- orthorhombic Zr3ZnO (zirconium zinc oxide) [Cmcm, no. 63]: LDA mean atomic volume 16.0 Å³/atom
- BaAg2SiS4 [I-42m]: r2SCAN ΔH_f -1.07 eV atom⁻¹
- zinc-blende gallium(III) phosphide [F-43m, no. 216], (110) facet: r2SCAN+rVV10 electron affinity χ from a semilocal functional 3.75 eV, semilocal ionization energy 5.50 eV; vs lab value: electron affinity = 3.45 eV (single crystal, (110) face, cleaved surface, approximate preliminary value, photoemission), ionisation energy = 6.01 eV ((110) face)
- rhombohedral ordered CdTe0.8S0.2 [R3m, no. 160]: the study of doping limits (r2SCAN, against HSE06's band edges) n-type doping limit below the conduction band minimum -0.62 eV, p-type Fermi level limit above E_v -0.19 eV, lower of the two doping limits, each measured into the gap from its band edge -0.62 eV
- tetragonal Cu8Si (copper silicide) [I4/mmm, no. 139], O interstitial: r2SCAN O binding energy (one added atom) 0.79 eV, effective volume of one added oxygen atom 11.9 Å3, difference in total cell magnetic moment (with minus without one interstitial O atom) 0.00 μ_B
- monoclinic intermetallic Sr3CuZn3 [C2/m, no. 12]: r2SCAN bulk modulus B_0 31 GPa
- monoclinic lanthanum zinc pentaborate [P2_1/c, no. 14]: HSE06 calculated minimum direct band gap 7.23 eV
- tetragonal HfZn8Si7Sb16 [I-4, no. 82], (114) facet: r2SCAN surface formation energy 0.64 J m⁻²
- tetragonal MgCdGe2P4 [I-4, no. 82]: r2SCAN+rVV10 ρ_calc 3.82 g/cc, formation energy ΔE_cp relative to the most competing phases 4 meV atom⁻¹, cohesion energy 3.46 eV atom⁻¹
- tetragonal Cd2SnSiAs4 [I-4, no. 82], Ge on the As site: r2SCAN+rVV10, against HSE06's band edges distance of the deepest charge transition level from the closer band edge 0.42 eV, acceptor ionization energy ΔE_A from the valence band edge 0.42 eV, classical carrier capture barrier ΔE_b 0.21 eV, acceptor-related photoluminescence band maximum ħω_max 0.35 eV
- monoclinic Y2IrO6 (yttrium iridium oxide) [P2_1/c, no. 14]: HSE06 calculated minimum direct band gap 1.80 eV, calculated band gap including spin-orbit coupling 1.71 eV
- monoclinic Cs3SnTe3 (cesium tin telluride) [C2/c, no. 15], (101) facet: r2SCAN+rVV10 surface formation energy 0.34 J m⁻²